Computed values

## trigonal Ge2SSe2Te in P3m1, on the lattice of Pt2SSe2Te
r2SCAN+rVV10 results
remark: without LO-TO splitting
highest phonon wavenumber at q = 0 (without LO–TO splitting): 282 1/cm

## tetragonal FeSi2 in P4/mmm, -1.6% biaxial strain in the (001) plane
rev-vdW-DF2 results
remark: without LO-TO splitting
highest phonon wavenumber at q = 0 (without LO–TO splitting): 542 1/cm

## tetragonal ZnIn2Se4 in P-42m, -2% biaxial strain in the (001) plane
r²SCAN results
remark: without LO-TO splitting
highest phonon wavenumber at q = 0 (without LO–TO splitting): 221 1/cm

## tetragonal Cs2CaH2F2 in I4/mmm
r²SCAN results
remark: without LO-TO splitting
highest phonon wavenumber at q = 0 (without LO–TO splitting): 928 1/cm

## MgHf2Rh in P4mm, at 6 GPa
HSE results
remark: without LO-TO splitting
highest phonon wavenumber at q = 0 (without LO–TO splitting): 309 1/cm

## tetragonal Sr2GeO4 in I4/mmm, +1% biaxial strain in the (001) plane
GGA-PBEsol results
remark: without LO-TO splitting
highest phonon wavenumber at q = 0 (without LO–TO splitting): 571 1/cm

## rhombohedral Pb3Zn2Se5 in R3m, -1% biaxial strain in the (0001) plane
r2SCAN+rVV10 results
remark: without LO-TO splitting
highest phonon wavenumber at q = 0 (without LO–TO splitting): 241 1/cm

## MgSiO3 post-perovskite in Cmcm, +2% uniaxial strain along [010]
GGA-PBEsol results
remark: without LO-TO splitting
highest phonon wavenumber at q = 0 (without LO–TO splitting): 805 1/cm
measured: unstrained MgSiO3 (R-3): highest zone-centre phonon 802 cm⁻¹ (powder, 293 K, Raman spectroscopy)

## tetragonal Au3Li in P4/mmm
GGA-PBEsol results
remark: without LO-TO splitting
highest phonon wavenumber at q = 0 (without LO–TO splitting): 392 1/cm

## B2 NiAl in Pm-3m, +1% uniaxial strain along [110]
HSE results
remark: without LO-TO splitting
highest phonon wavenumber at q = 0 (without LO–TO splitting): 295 1/cm

## tetragonal In2GaAl2P5 in I-4m2
r²SCAN results
remark: without LO-TO splitting
highest phonon wavenumber at q = 0 (without LO–TO splitting): 443 1/cm

## hexagonal Cu3In2Ge in P6/mmm, on the lattice of Ni3In2Ge
HSE results
remark: without LO-TO splitting
highest phonon wavenumber at q = 0 (without LO–TO splitting): 287 1/cm